Simulation summary

formula; space group; expt.; method; remark; V/N [A^3/atom]
half-Heusler HfNiSn; F-43m; volume = 18.77 Å³/atom (diffraction); vdW-DF3-opt2; -; 19
CuN3; I41/a; -; SCAN; -; 12
filled skutterudite PrRu4P12; -; -; optB86b-vdW; -; 16
LaB6; Pm-3m; volume = 10.26 Å³/atom (diffraction); BEEF-vdW; -; 10
ZrCl4; P2/c; volume = 27.82 Å³/atom (diffraction); HSE06+D3; -; 27
cubic BAs; F-43m; volume = 13.63 Å³/atom (diffraction); AM05; -; 14
trirutile CoTa2O6; -; volume = 11.43 Å³/atom (diffraction); revPBE+D3; D3 may have made this false; 12
Ni4B3; Pnma; volume = 8.36 Å³/atom (diffraction); HSE06 hybrid DFT; -; 8